According to r²SCAN, a N-for-O substitution ($\mathrm{N_{O}}$) in a sheet of CrOCl (x_N = 25%) has a vertical distance between the top and bottom atoms of 5.021 angstrom, a doped-site bond distance d$_{avg}$, averaged over the 4 nearest neighbours of 1.966 angstrom and a per-atom area change ΔA/A$_{0}$ of 0.875 %.
At the rVV10 level, a neutral Sr vacancy ($\mathrm{V_{Sr}}$) in tetragonal SrRh$_{4}$P$_{3}$ (P4/mmm) (32-atom cell, chemical potentials of the pure elements) (remark: doubtful: it includes the strain energy of another functional's geometry) shows a defect formation energy of 2.82 eV.
According to vdW-DF-cx, a Cu-for-Au substitution ($\mathrm{Cu_{Au}}$) (14-fold site) in tetragonal CaAu$_{6}$Si$_{2}$ (P4/mmm) (1 in every 24 substituted) (remark: doubtful: it includes the strain energy of another functional's geometry) has a ΔE$_{sub}$ of 0.25 eV.
According to HSE06, the (10-10) surface of ScAuSn (P63mc) (3.9 Å film) has a work function φ of 4.33 eV.
At the r²SCAN level, the (010) facet of monoclinic BaPd$_{2}$SnSb (P2$_{1}$/m) (4.7 Å slab) shows an electronic density of states near the Fermi level (within about 0.2 eV) of 0.713 states/eV per atom.
According to N12-SX, a freestanding sheet of monoclinic Al$_{2}$Se$_{5}$ (C2/m) (4-layer-thick film) has an EA of 3.49 eV.
At the HSE06 level, a neutral La vacancy ($\mathrm{V_{La}}$) (20-fold site) in rhombohedral La$_{3}$Ag$_{2}$Al$_{7}$ (R-3m) (simulation box of 48 atoms) shows an electronic density of states near the Fermi level (within about 0.4 eV) of 0.363 states/eV per atom.
According to rVV10, a neutral interstitial O atom ($\mathrm{O_{i}}$) in monoclinic CaSnBr$_{4}$ (C2/m) (36-atom cell, chemical potentials of the pure elements) has a defect formation energy of -0.06 eV.
At the PBEsol level, orthorhombic Mn$_{5}$Fe (Cmmm) (remark: doubtful) shows an atomic volume of 10.6 Å3/atom.
According to HSE06, a freestanding sheet of trigonal GeS (P3m1) (3-layer-thick film) has a calculated lowest direct bandgap of 1.612 eV. When bulk GeS (Pnma) is measured, the smallest direct gap is 1.59 eV (single crystal, 295 K, photoreflectance).
At the PET-OMAD-S+D3(BJ) (machine-learned potential) level, the (110) facet of tetragonal YScN$_{2}$ (I4$_{1}$/amd) (9.9 Å slab) shows a γ$_{surf}$ of 2.90 J m⁻².
According to r²SCAN, Sn (P63/mmc) has an electronic density of states near the Fermi level (within about 0.2 eV) of 0.026 states/eV per atom.